| Compound | Symmetry | Method | Atomic volume [A^3/atom] | measured |
|---|---|---|---|---|
| Ta2Co | I4/mcm | SOGGA11 | 16 | volume 15.49 Å³/atom (diffraction) |
| NaMg2AlS4 | I-42m | DFT (r2SCAN) | 23 | - |
| Na₂PdZnO₄ | P2/m, No. 10 | DFT (PBEsol) | 11 | - |
| InAl₄P₂As₃ | Cm, No. 8 | hybrid DFT (HSE06) | 23 | - |